Within DFT (LDA), Cr2TiNbN4 (No. 10) (FM configuration) is found to have a cell volume per atom of 8.9 Å^3/atom. CoNiGe2Si2 (No. 160) (under biaxial strain of +3% in the (0001) plane) was studied in DFT-r2SCAN, where its cell volume per atom equals 14.3 Å^3/atom. K2PdF3Cl (No. 38) was studied in DFT-HSE06, where its computed band gap equals 3.43 eV. Within revTPSS, HgBeP (No. 194) is found to have a ΔE_f of 0.08 eV atom⁻¹. Within DFT-HSE06, RbTaF6 (rubidium hexafluorotantalate) (No. 166) is found to have a computed min. direct gap of 8.552 eV and a median energy of optical excitations of 14.99 eV. Within DFT-r2SCAN, TiNb3Ga4 (No. 25) is found to have a volumetric mass density of 7.670 g/cc, a mean nearest-neighbour distance of 2.542 Å, a lattice parameter a of 3.529 Å, a b-axis length of 3.746 Å, a lattice parameter c of 9.917 Å and a ⟨d_NN⟩ (Ga site, 2-fold coordination) of 2.448 Å. In the lab, unstrained Cs2UO2Cl4 (C2/m) shows a highest zone-centre phonon of 922 cm⁻¹ (infrared spectroscopy). Within r²SCAN+D4, Cs2UO2Cl4 (C2/m) (+1.5% biaxial strain in the (001) plane) (remark: without LO-TO splitting) is found to have a highest optical phonon frequency at Γ of 911 cm⁻¹. Mg4GaIn5 (No. 123) was studied in DFT-PBEsol, where its average DOS within approximately ±0.2 eV of the Fermi level equals 0.383 states/eV per atom. Within MACE-MPA-0 (machine-learned potential), KLi2LaBr6 (No. 146) is found to have a lowest q = 0 optical phonon frequency ν_opt (minus sign if imaginary) of 34.34 cm⁻¹. Mg3VNi4 (No. 166) (uniaxially strained by -2.4% along [11-20], zero transverse strain) was studied in BEEF-vdW, where its computed band gap equals 0.00 eV. Within PET-MAD-S 1.6 (machine-learned potential), AlTa2W8 (No. 12) is found to have a Hill-averaged shear modulus G_H of 97.42 GPa, a Hill Young's modulus E_H of 252.6 GPa, a polycrystalline Poisson's ratio ν (Hill average) of 0.296, an aggregate compressional wave velocity V_P of 4.404 km s⁻¹, a polycrystalline transverse sound velocity of 2.369 km s⁻¹ and a θ_D from elastic constants of 311.4 K. Within LAK, LiAlSiGeO6 (No. 3) (under biaxial strain of -0.5% in the (010) plane) is found to have an effective mass of electrons of 0.51 m_0. Within DFT-PBEsol, Pb4SnSe3Te2 (No. 160) is found to have a cell volume per atom of 29.9 Å^3/atom. Ba2RuFeO6 (Fm-3m) (-0.75% uniaxial strain along [111]) was studied in PET-OMat-S (machine-learned potential), where its cell volume per atom equals 13.2 Å^3/atom. Within DFT-PBEsol, SrZrSb (No. 139) is found to have a ΔE_f of -0.73 eV atom⁻¹. Sc3IrGaAl2SnGe (No. 46) was studied in PET-OMat-S (machine-learned potential), where its cell volume per atom equals 18.8 Å^3/atom.